With HSE06@PBE, we obtain for ordered W0.25Mo0.75Se2 (No. 187) a theoretical minimum direct energy gap of 1.988 eV.
Calculations on Heusler VFe2Al ((110)-plane biaxial strain: -2%) with SevenNet-l3i5 (machine-learned potential) yield a lowest Γ-point phonon frequency excluding acoustic modes (imaginary reported as negative) of 205.1 cm^-1.
With WC, we obtain for Cu3Au-type Ni3Pt a net magnetic moment μ of 0.59 Bohr magnetons per atom. When Ni3Pt (Pm-3m) is measured, the saturation moment per atom is 0.415 μB (Cu3Au type, 0 K, ordered state).
Calculations on NbMoSSe3 (No. 156) with DFT (LDA) (remark: doubtful: it includes the strain energy of another functional's geometry) yield a heat of formation of -0.85 eV atom⁻¹.
Calculations on rock-salt VC (at 10 gigapascals) with DFT (LDA) (remark: without LO-TO splitting) yield a maximum zone-center phonon frequency (no LO-TO splitting) of 608 cm^-1.
With r2SCAN+SOC, we obtain for Si2GeC (No. 186) a Fermi-level density of states of 0.174 states/eV per atom.
Calculations on beta-InSe ((0001)-plane biaxial strain: -3%) with PET-OMAD-S+D3(BJ) (machine-learned potential) yield a lowest Γ-point phonon frequency excluding acoustic modes (imaginary reported as negative) of 17.66 cm^-1.
Calculations on Al2NP (No. 166) with PET-OMAD-S (machine-learned potential) yield a cell volume per atom of 11.8 Å³/atom.
Calculations on rubidium lithium sulfide (RbLiS) (No. 129) with HSE06+D3(BJ) yield a theoretical minimum direct energy gap of 4.110 eV.
Calculations on 2H-AlN (ε_[0001] = +1.6%, uniaxial) with MEAM (force field) yield a strain energy E_s of 2.033 meV per atom and a uniaxial tensile stress (negative in compression) of 3.984 GPa.
Calculations on a two-dimensional (2D) nanosheet of HfZrTe2Se2 (in-plane strain: +1.6%, biaxial) with DFT-PBE (remark: doubtful) yield a strain energy E_s of 4.360 meV per atom.
With PET-OMat-S (machine-learned potential), we obtain for L10 AuCu (No. 123) (under biaxial strain of +1% in the (001) plane, other dimensions fixed) (remark: without LO-TO splitting) a maximum zone-center phonon frequency (no LO-TO splitting) of 178 cm^-1.
Calculations on CdNiSi2O6 (C2/c) with DFT-PBEsol yield a theoretical E_gap of 1.50 eV.
Calculations on titanium nickel silicide (Ti7NiSi8) (No. 6) ((001)-plane biaxial strain: +2.4%) with DFT (r2SCAN) yield a distance from Ti to its farthest first-shell neighbor of 2.778 Å and a (001) out-of-plane strain of -2.184 %.
With WC, we obtain for barium strontium hafnium oxide (BaSrHf2O6) (No. 25) a theoretical minimum direct energy gap of 3.857 eV.
Calculations on niobium nitride (Nb2N3) (No. 164) with DFT-PBEsol yield a cell volume per atom of 10.3 Å³/atom.
Calculations on NaTiSi2O6 pyroxene (No. 15) (ε_[100] = +1.5%, uniaxial) with MACE-MPA-0 (machine-learned potential) yield a cell volume per atom of 11.4 Å³/atom. When unstrained NaTiSi2O6 (C2/c) is measured, the volume is 10.93 Å³/atom (200 K, diffraction).
With TPSS, we obtain for perovskite CsCdF3 (under biaxial strain of +2% in the (001) plane, other dimensions fixed) a theoretical E_gap of 3.59 eV.
Calculations on scandium indium oxide (ScInO3) (No. 161) ((0001)-plane biaxial strain: -1.5%) with PBE0 yield a theoretical E_gap of 5.03 eV.
With MACE-MPA-0 (machine-learned potential), we obtain for MnZn (Pm-3m) a shear modulus (VRH average) of 34.15 GPa, a VRH Young's modulus of 92.28 GPa, an elastic stiffness coefficient c11 of 104.7 GPa, an elastic stiffness coefficient c12 of 102.4 GPa, an elastic stiffness coefficient c44 of 108.4 GPa and a Poisson's ratio from the Hill-averaged bulk and shear moduli of 0.351.
With PET-OMat-S (machine-learned potential), we obtain for zirconium cobalt silicide (ZrCo3Si4) (No. 25) a heat of formation of -0.38 eV atom⁻¹.
With DFT-PBE, we obtain for silver beryllium antimonide (AgBeSb) (No. 186) a near-Fermi-level density of states (DOS, window half-width ≈ 0.2 eV) of 0.102 states/eV per atom.
With DFT-PBE, we obtain for CdGeN2 (No. 156) (with the lattice vectors of ZnGeN2) a near-Fermi-level density of states (DOS, window half-width ≈ 0.2 eV) of 0.089 states/eV per atom.
With r2SCAN+rVV10, we obtain for Sn2WMoSe8 (Imm2) (+2.4% uniaxial strain along [001]) a distance from Mo to its farthest first-shell neighbor of 2.635 Å and an average lateral strain of -0.627 %.
Calculations on Li4AsH (No. 88) with DFT-PBE yield a cell volume per atom of 15.1 Å³/atom.
With DFT-PBE, we obtain for lanthanum yttrium sulfide (LaYS3) (No. 156) a heat of formation of -2.06 eV atom⁻¹.
Calculations on calcium tin selenide (CaSnSe2) (No. 166) with revTPSS yield a conduction-band effective mass of 0.21 mₑ.
Calculations on beta-Si3N4 (starting from the P63 structure) with DFT-PBE yield a lowest Γ-point phonon frequency excluding acoustic modes (imaginary reported as negative) of 176.8 cm^-1, a mean electronic dielectric constant ε_∞ of 4.267, a n_avg (long-wavelength limit, mean over directions) of 2.066 and a signed birefringence (n_ε − n_ω) of 0.020. In experiments on it, the electronic permittivity is 4 and the refractive index is 2.05 (β, at 589 nm, least principal value, depends strongly on additives or impurities).
Calculations on aluminum oxide (Al2O3) (No. 160) with MACE-MPA-0 (machine-learned potential) yield a heat of formation of -3.08 eV atom⁻¹. Measurements on Al2O3 (R-3c) find a formation enthalpy of -1675 kJ/mol, or -3.473 eV/atom (298.15 K).
Calculations on RuRhAl2 (P4/mmm) with DFT-PBEsol yield a product of resistivity and electron mean free path in the ab plane of 10.66 10⁻¹⁶ Ω m², a ρ_0λ along c of 10.75 10⁻¹⁶ Ω m², a shear modulus (VRH average) of 122.9 GPa, a VRH Young's modulus of 310.3 GPa, an elastic stiffness coefficient c11 of 382.1 GPa and an elastic stiffness coefficient c12 of 131.2 GPa.
Calculations on the Li-Ag-Cd compound LiAg2Cd (No. 225) with DFT-PBE yield a mass per unit volume of 7.692 g/cm3, an avg. NN distance r_NN of 2.864 Å, a cell length a of 6.614 Å and a Cd-site bond length averaged over the 8 nearest neighbours of 2.864 Å.
Calculations on SiGe (P3m1) (+2% uniaxial strain along [0001]) with DFT-PBE yield a strain energy E_s of 4.011 meV per atom and a uniaxial tensile stress (negative in compression) of 2.995 GPa.